Calculated properties

B19 VPt by LDA -> volume per atom 13 Å^3/atom; vs lab value: VPt (P4/mmm): volume 14.08 Å³/atom (diffraction)
tetragonal LiCuInAlTe$_{4}$ (I$\bar{4}$, #82), uniaxially strained by +2% along [110] by r²SCAN -> volume per atom 30 Å^3/atom
TiNbNi2Zn2 (P-3m1), at 10 GPa by LDA -> volume per atom 12 Å^3/atom
tetragonal CaAgMgSi$_{2}$ (I$\bar{4}$m2, #119) by r²SCAN -> volume per atom 20 Å^3/atom